MnV2O6 (C2/m): theory against experiment

### Band gap
| source | value | notes |
|---|---|---|
| DFT-HSE06 | 2.57 eV | calculated |
| DFT-PBE | 0.74 eV | calculated |
| DFT-PBEsol | 0.37 eV | calculated |
| r2SCAN+U | 1.63 eV | calculated |
| DFT (LDA) | 0.23 eV | calculated |
| measured | 1.31 eV | powder, diffuse reflectance |